Calculated properties

PBEsol gives rutile GeO2 [P42/mnm] (-1.5% biaxial strain in the (001) plane) a bulk modulus of 258 GPa. As measured, unstrained GeO2 (tetragonal, P42/mnm) has a bulk modulus of 259 GPa.

vdW-DF gives NaNCO [R3m] (-2% biaxial strain parallel to (11-20)) a calculated smallest direct gap of 4.707 eV.

WC predicts that Hf2TiC3 [Immm] has a density of states within about 0.2 eV of the Fermi level of 0.148 states/eV per atom.

PBEsol gives TiAl [P2/m] a lowest optical phonon at the zone centre (negative if imaginary) of 107.8 cm⁻¹.

PBEsol gives Tl2CdCl4 [I4/mmm] a calculated band gap of 2.66 eV.

r2SCAN predicts that HfF2 [I4/mmm] has a volume of 12.1 Å³/atom.

PBEsol predicts that PtP₂ [Pa-3] (constrained to the NiP₂ lattice) has a mean distance to the nearest neighbour of 2.147 Å and a mean distance from the Pt site to its 6 nearest neighbours of 2.263 Å.

MACE-MPA-0 (machine-learned potential) predicts that MoSi2-type Ti2Pd [I4/mmm] (+1.5% biaxial strain in the (001) plane) (remark: without LO-TO splitting) has a top optical phonon of 314 cm-1.

PBEsol gives 3R-CuAlO₂ (+0.5% biaxial strain parallel to (0001)) (remark: without LO-TO splitting) a top optical phonon of 753 cm-1. In the lab, unstrained CuAlO2 (delafossite, R-3m) shows a highest zone-centre phonon of 767 cm⁻¹ (powder, Raman spectroscopy).

PBE+D3(BJ) gives BeTe [F-43m] a calculated smallest direct gap of 3.588 eV. Experiment gives it a smallest direct gap of 4.1 eV (zinc blende, 300 K, optical reflection).

r2SCAN gives TeSe3 [R-3c] a volume of 25.1 Å³/atom.

PET-OMat-S (machine-learned potential) predicts that TiW₃ [Cmmm] has a volume of 16.2 Å³/atom.

PBE0@PBE predicts that antifluorite Mg₂C has a calculated band gap of 1.99 eV.

r2SCAN gives RbICl₂ [R-3m] (constrained to the CsICl₂ lattice) a calculated smallest direct gap of 2.748 eV.

PBEsol gives rocksalt CdO (+0.75% biaxial strain parallel to (111)) an energy relative to the unstrained cell of 0.893 meV/atom and a mean in-plane stress, positive in tension of 1.454 GPa.

PBEsol predicts that ThCr2Si2-type ScCo₂Si₂ has a bulk modulus of 171 GPa.